Task: estimate the r2SCAN result for Ni3Pt4Cu (space group P4/mmm) (+2% uniaxial strain along [001]).
Answer: net moment 0.5 μB/atom

Q: What does PBEsol give for PtZr₇Si₈ (space group Cm, No. 8)?
A: The volume is 17 Å³/atom.

Task: estimate the HSE06+D3 result for alpha-As₂Te₃ (space group C2/m, No. 12) (-2.4% (100) biaxial strain).
Answer: volume 28 Å³/atom
As measured, unstrained As2Te3 (C2/m) has a volume of 28.47 Å³/atom (diffraction).

Task: estimate the MACE-MPA-0 (machine-learned potential) result for ZnAsP (space group P3m1, No. 156).
Answer: bulk modulus 53 GPa